PET-OMAD-S (machine-learned potential) gives ordered Rb0.5K0.5H (P4/mmm) a bulk modulus of 14 GPa. r2SCAN meta-GGA predicts that TiHfCN (P4/mmm) has a resistivity times mean free path, ρλ (mean over directions) of 10.27 10⁻¹⁶ Ω m², a resistivity times mean free path, ρλ (in the basal plane) of 10.50 10⁻¹⁶ Ω m², a resistivity times mean free path, ρλ (along c) of 9.828 10⁻¹⁶ Ω m², a Poisson's ratio (Hill average) of 0.199, a longitudinal speed of sound in a polycrystal of 7.523 km/s and a transverse speed of sound in a polycrystal of 4.612 km/s. In the lab, TiHfCN (alloy, Fm-3m) shows a Poisson's ratio of 0.21 (sound velocity). PBEsol+SOC gives antifluorite Li2Se a mean electron effective mass of 0.37 m_e. r2SCAN meta-GGA gives ordered Sn0.5Si0.5O2 (I-4) (-2.4% [001] uniaxial strain) a lattice constant a of 5.299 Å, a lattice constant c of 7.593 Å, a density of 3.284 g/cm³, a mean distance to the nearest neighbour of 1.677 Å, a shortest distance from Si to its first shell of neighbours of 1.625 Å and a longest distance from Si to its first shell of neighbours of 1.625 Å. DFT (PBE) predicts that β-brass (CuZn) (Pm-3m) has a volume of 13 Å³/atom. When it is measured, the volume is 12.77 Å³/atom (diffraction). DFT (PBEsol) predicts that the magnesium oxide MgO (Fm-3m) (+4.5% [001]/[110] shear strain) has a longitudinal speed of sound in a polycrystal of 9.514 km/s, a transverse speed of sound in a polycrystal of 5.899 km/s and an elastic Debye temperature of 918.6 K. Experimentally, unstrained MgO (Fm-3m) has a Debye temperature of 946 K (calorimetric, low-temperature limit). Experimentally, unstrained MgO (periclase, Fm-3m) has a transverse speed of sound of 6.01 km/s. Experimentally, unstrained MgO (rock salt, Fm-3m) has a longitudinal speed of sound of 9.708 km/s (298 K, Hill average from single-crystal constants, ultrasonic pulse). r2SCAN meta-GGA predicts that hexagonal NbB2 (remark: doubtful) has a density of states within about 0.4 eV of the Fermi level of 0.300 states/eV per atom. DFT-LDA gives rock-salt BaO (Fm-3m) a volume of 20 Å³/atom. DFT (PBEsol) gives full-Heusler HfNi2Sn (Fm-3m) a density of states within about 0.2 eV of the Fermi level of 0.521 states/eV per atom, a mean Fermi velocity of 3.999 10⁵ m/s, a shear modulus (Hill average) of 55.26 GPa, a Young's modulus (Hill average) of 149.8 GPa, an elastic constant C11 of 212.3 GPa and an elastic constant C12 of 152.4 GPa. RPBE predicts that the gallium aluminum arsenide GaAl2As3 (I-4m2) has a hole mass (harmonic mean over directions) of 0.193 m_e. r2SCAN meta-GGA gives NiAs-type NiS (at a pressure of 15 GPa) a density of states within about 0.2 eV of the Fermi level of 0.568 states/eV per atom, a mean Fermi velocity of 3.679 10⁵ m/s, a Drude plasma energy (mean over directions) of 4.667 eV, a Drude plasma energy (in the basal plane) of 3.991 eV, a Drude plasma energy (along c) of 5.787 eV and a resistivity times mean free path, ρλ (mean over directions) of 10.85 10⁻¹⁶ Ω m². BLYP gives intermetallic NiCuSn (I4mm) a formation energy of 0.1 eV/atom. non-SCC DFTB+LJ (tight binding) predicts that BN (P-6m2) (remark: doubtful) has a mean electron effective mass of 0.80 m_e. PW91 predicts that CsCl-type ScAg (at a pressure of 5 GPa) has a computed band gap of 0.0 eV. DFT (PBE) gives InAl2P2Sb (I-4m2) a mean electron effective mass of 0.13 m_e. PW91 gives antifluorite Na2Te (at a pressure of 3 GPa) a volume of 29 Å³/atom. Measurements on Na2Te (Fm-3m) at ambient pressure find a volume of 32.42 Å³/atom (diffraction). WC predicts that cubic BAs (F-43m) has a mean electron effective mass of 0.30 m_e. PW91 gives AlB2As3 (I-4m2) a shear modulus (Hill average) of 74.91 GPa, a Young's modulus (Hill average) of 180.3 GPa, an elastic constant C11 of 211.7 GPa, an elastic constant C12 of 24.91 GPa and an elastic constant C13 of 59.43 GPa. DFT (PBEsol) predicts that fluorite-type CoSi2 (Fm-3m) (+1.5% uniaxial strain along [001], other dimensions held) has a mean distance to the nearest neighbour of 2.312 Å, a shortest distance from Si to its first shell of neighbours of 2.312 Å and a longest distance from Si to its first shell of neighbours of 2.312 Å. DFT (PBEsol) predicts that the niobium tungsten carbide NbWC (Pmn2_1) (remark: without LO-TO splitting) has a highest zone-center phonon frequency of 705 cm-1. r2SCAN meta-GGA predicts that B2 IrAl (Pm-3m) has a mean Fermi velocity of 5.069 10⁵ m/s, a Drude plasma energy (mean over directions) of 4.338 eV and a resistivity times mean free path, ρλ (mean over directions) of 24.28 10⁻¹⁶ Ω m². r2SCAN meta-GGA predicts that CsCl-type MgPd (+2% (001) biaxial strain, out-of-plane dimension fixed) has a resistivity times mean free path, ρλ (along c) of 8.735 10⁻¹⁶ Ω m² and a mean in-plane stress, positive in tension of 3.432 GPa. DFT (PBEsol) predicts that Ga2AlSb3 (P3m1) (remark: without LO-TO splitting) has a highest zone-center phonon frequency of 320 cm-1. DFT (PBEsol) gives the hafnium tantalum carbide HfTaC2 (P4/mmm) (1/1 SL) (remark: doubtful) a phonon-limited resistivity at 300 K of 15 μΩ cm. PET-OMAD-S (machine-learned potential) gives intermetallic ScAlRh2 (P4/mmm) a bulk modulus of 167 GPa. DFT (PBEsol) gives Sc2AlN3 (P3m1) a density of 3.397 g/cm³, a mean distance to the nearest neighbour of 1.990 Å, a lattice constant a of 3.305 Å, a lattice constant c of 8.211 Å and a mean distance from the Sc site to its 4 nearest neighbours of 2.067 Å. DFT (PBE) gives intermetallic AgRu3 (I4/mmm) a computed band gap of 0.0 eV. DFT-LDA gives bcc Nb an elastic constant C44 of 7.05 GPa, a Poisson's ratio (Hill average) of 0.452, a longitudinal speed of sound in a polycrystal of 4.883 km/s, a transverse speed of sound in a polycrystal of 1.444 km/s and an elastic Debye temperature of 190.3 K. In experiments on Nb (Im-3m), the C44 is 28.4 GPa (single crystal, 298 K), the Poisson's ratio is 0.4 (bcc, 298 K), the longitudinal speed of sound is 4.986 km/s (298 K, quasi-isotropic), the transverse speed of sound is 2092 m/s (293 K) and the Debye temperature is 275 K (compiled low-temperature limit). r2SCAN+rVV10 gives ordered ZnS0.5Se0.5 (P-4m2) ((001) biaxial strain, ε = -1%) a volume of 21 Å³/atom. DFT (PBEsol) gives Al (Fm-3m) (-1% [001] uniaxial strain) a density of 2.786 g/cm³, a mean distance to the nearest neighbour of 2.827 Å, a shortest distance from Al to its first shell of neighbours of 2.827 Å, a longest distance from Al to its first shell of neighbours of 2.845 Å and a mean transverse strain of 0.241 %. In experiments on unstrained Al (Fm-3m), the density is 2.7 g/cm³ (cast). DFT-LDA predicts that fcc Pt has a volume of 15 Å³/atom. Measurements on Pt (Fm-3m) find a volume of 15.09 Å³/atom (diffraction). DFT (PBEsol) predicts that anatase TiO2 (at a pressure of 5 GPa) has an elastic constant C13 of 160.6 GPa, an elastic constant C33 of 197.7 GPa, an elastic constant C44 of 42.78 GPa, a Poisson's ratio (Hill average) of 0.369, a longitudinal speed of sound in a polycrystal of 8.416 km/s and a transverse speed of sound in a polycrystal of 3.837 km/s. Experimentally, TiO2 (phase not stated) at ambient pressure has a longitudinal speed of sound of 9.15 km/s (298 K). Experimentally, TiO2 (rutile, P42/mnm) at ambient pressure has a Poisson's ratio of 0.28 and a transverse speed of sound of 5.14 km/s (polycrystal, Hill average from single-crystal data).